Calculated properties

Crystal  Space group  System  experimental value  Functional  Remark  Result
NbMoSi  Ima2, #46  -  -  TM  -  density of states within about 0.2 eV of the Fermi level 0.820 states/eV per atom
Rb$_3$BiF$_6$  R3, #146  -  -  SevenNet-l3i5 (machine-learned potential)  -  formation energy -2.72 eV/atom
MgGaAlSe$_3$Te  P1, #1  -  -  PET-OMAD-S+D3(BJ) (machine-learned potential)  -  bulk modulus 38 GPa
HfSeH$_2$  R3m, #160  -  -  DFT-PBEsol  doubtful  mean electronic relative permittivity 20.81; long-wavelength refractive index (mean over directions) 4.562
InZr6Al  P4/mmm  -  -  DFT-PBEsol  -  bulk modulus 106 GPa
PdNi$_2$Zn  P4/mmm, #123  -  -  DFT-HSE06  -  net magnetic moment 0.44 μB/atom
beryllium selenide  P4/nmm, #129  +1% uniaxial strain along [100], other dimensions held  BeSe (F-43m): highest zone-centre phonon = 501 cm⁻¹ (film, Raman scattering)  HSE06+D3  without LO-TO splitting  highest zone-center phonon frequency 628 cm-1
TiGeO$_4$  Cmmm, #65  -  -  RPA@r2SCAN  -  energy relative to the I-4m2 structure -55.02 meV/atom
KZnP  P6$_3$/mmc, #194  -  -  DFT (LDA)  without LO-TO splitting  highest zone-center phonon frequency 342 cm-1
Ga3PAs2  Imm2  on the lattice of Al3PAs2  -  DFT (LDA)  -  calculated smallest direct gap 0.798 eV
NaAg$_3$ZrSe$_4$  P$\bar{4}$3m, #215  +2% biaxial strain in the (111) plane  -  DFT-PBEsol  -  static dielectric constant 7.6
Y2SeH4  R-3m  -  -  DFT-r2SCAN  -  lowest optical phonon at the zone centre (negative if imaginary) 111.0 cm⁻¹; mean electronic relative permittivity 7.305; long-wavelength refractive index (mean over directions) 2.703
Ca$_2$CuPt$_3$  R$\bar{3}$m, #166  -  -  optB88-vdW  -  density of states within about 0.4 eV of the Fermi level 0.483 states/eV per atom
Rh$_3$Al  Pm$\bar{3}$m, #221  on the lattice of Rh3Ga  -  vdW-DF2  -  calculated band gap 0.00 eV
CaLa2SnO  P4/mmm  -  -  optB88-vdW  -  density of states within about 0.2 eV of the Fermi level 0.896 states/eV per atom
Mg$_2$NbPd$_3$  P4/mmm, #123  -  -  DFT-HSE06  -  volume 15.7 Å³/atom
Cd2SiO4  I-42m  -  -  r2SCAN+D3(BJ)-ATM  -  formation energy -2.03 eV/atom
NbTi5C6  P-3m1  +3% uniaxial strain along [0001], other dimensions held  -  DFT-r2SCAN  -  lowest optical phonon at the zone centre (negative if imaginary) 99.28 cm⁻¹
HfNbCN  P4/mmm, #123  -  -  DFT-r2SCAN  -  formation energy -1.33 eV/atom
CdCo$_2$P$_2$  I4/mmm, #139  -  -  DFT-HSE06  -  volume 12.9 Å³/atom
WMoRu$_5$Cu  Amm2, #38  on the lattice of WMoRu5Ag  -  DFT-r2SCAN  -  density of states within about 0.2 eV of the Fermi level 0.794 states/eV per atom
wurtzite GaN  P63mc  +3% biaxial strain in the (10-10) plane  unstrained GaN (P63mc): volume = 11.52 Å³/atom (diffraction)  GAM  -  volume 12.7 Å³/atom
NbSiAs  P4/nmm  -2% biaxial strain in the (110) plane  unstrained NbSiAs (PbFCl type, P4/nmm): band gap = 0 eV (a metal, no gap)  PBEsol+DMFT  -  calculated band gap 0.00 eV
RbLi₂VO₄  I4̄2m  -  -  DFT-HSE06  -  calculated band gap 5.26 eV